Calculated properties

Task: estimate the PBE result for ordered Sn₁.₅Ge₁.₅N₄ (R3̄m).
Answer: elastic tensor component C33 397.8 GPa, elastic tensor component C44 107.3 GPa, Poisson's ratio (Voigt–Reuss–Hill average) 0.220, hardness (Vickers, empirical estimate) 18.38 GPa, polycrystalline longitudinal elastic wave velocity vl 7.055 km/s and shear sound speed (polycrystalline) 4.225 km/s

Task: estimate the PBEsol result for MgSnO3 (R32) (on the lattice of CdSnO3).
Answer: elastic tensor component C33 182.8 GPa, elastic tensor component C44 48.42 GPa, Poisson's ratio (Voigt–Reuss–Hill average) 0.229, polycrystalline longitudinal elastic wave velocity vl 5.563 km/s, shear sound speed (polycrystalline) 3.299 km/s and θD from elastic constants 464.1 K

Q: What does PBEsol give for RbI (P6₃/mmc) (optimized at 1 GPa from an initial P63/mmc cell)?
A: The elastic tensor component C33 is 26.47 GPa and the elastic tensor component C44 is 11.89 GPa.

Task: estimate the PBEsol result for HfN (P6₃/mmc).
Answer: elastic tensor component C33 585.0 GPa, elastic tensor component C44 136.8 GPa, Poisson's ratio (Voigt–Reuss–Hill average) 0.246, polycrystalline longitudinal elastic wave velocity vl 6.071 km/s, shear sound speed (polycrystalline) 3.522 km/s and θD from elastic constants 518.0 K
As measured, HfN (NaCl type, Fm-3m) has a Debye temperature of 291 K (298 K, diffraction, X-ray Debye-Waller factors). As measured, HfN (cubic, Fm-3m) has a Poisson's ratio of 0.25.

Q: What does LDA give for ordered CsBr₀.₅I₀.₅ (P4/mmm)?
A: The elastic tensor component C33 is 40.10 GPa and the elastic tensor component C44 is 13.59 GPa.

Task: estimate the LDA result for SrMg₂Bi₂ (P3̄m1).
Answer: elastic tensor component C33 66.17 GPa, elastic tensor component C44 28.98 GPa, Poisson's ratio (Voigt–Reuss–Hill average) 0.234, polycrystalline longitudinal elastic wave velocity vl 3.528 km/s, shear sound speed (polycrystalline) 2.080 km/s and θD from elastic constants 219.5 K

Q: What does PBE give for alpha-quartz SiO₂?
A: The elastic tensor component C33 is 89.46 GPa, the elastic tensor component C44 is 52.00 GPa, the Poisson's ratio (Voigt–Reuss–Hill average) is 0.038, the polycrystalline longitudinal elastic wave velocity vl is 5.906 km/s, the shear sound speed (polycrystalline) is 4.093 km/s and the θD from elastic constants is 558.2 K.
Experimentally, SiO2 (P3221) has a C33 of 105.3 GPa (quartz, single crystal, 293 K), a C44 of 58.2 GPa (quartz, trigonal, single crystal, 298 K), a Poisson's ratio of 0.08 (quartz, isotropic mean value for mineral), a longitudinal speed of sound of 5.8 km/s (quartz), a transverse speed of sound of 4.09 km/s (295 K, Voigt-Reuss-Hill average of measured elastic constants) and a Debye temperature of 570 K (α-quartz, 298 K, from elastic constants).

Task: estimate the PBEsol result for Li₂F (P3̄m1).
Answer: elastic tensor component C33 102.5 GPa, elastic tensor component C44 7.04 GPa and Poisson's ratio (Voigt–Reuss–Hill average) 0.260

Task: estimate the PBE+D3 result for Cu₂InGaO₄ (P3̄m1).
Answer: elastic tensor component C33 386.9 GPa, elastic tensor component C44 20.86 GPa, Poisson's ratio (Voigt–Reuss–Hill average) 0.360, polycrystalline longitudinal elastic wave velocity vl 5.503 km/s, shear sound speed (polycrystalline) 2.577 km/s and θD from elastic constants 371.0 K

Task: estimate the PBEsol result for ZrNbN₂ (P4/mmm).
Answer: elastic tensor component C33 649.8 GPa, elastic tensor component C44 114.5 GPa, Poisson's ratio (Voigt–Reuss–Hill average) 0.273, polycrystalline longitudinal elastic wave velocity vl 8.037 km/s, shear sound speed (polycrystalline) 4.490 km/s and θD from elastic constants 666.6 K

Task: estimate the PBE result for Sn₂Ge₅C (P3m1).
Answer: elastic tensor component C33 145.7 GPa, elastic tensor component C44 31.80 GPa, Poisson's ratio (Voigt–Reuss–Hill average) 0.232, hardness (Vickers, empirical estimate) 5.719 GPa, polycrystalline longitudinal elastic wave velocity vl 4.523 km/s and shear sound speed (polycrystalline) 2.671 km/s

Q: What does PBE+D3(BJ) give for Al₃P₂As (I4̄m2)?
A: The elastic tensor component C33 is 122.4 GPa, the elastic tensor component C44 is 58.23 GPa, the Poisson's ratio (Voigt–Reuss–Hill average) is 0.273, the hardness (Vickers, empirical estimate) is 6.736 GPa, the polycrystalline longitudinal elastic wave velocity vl is 7.070 km/s and the shear sound speed (polycrystalline) is 3.952 km/s.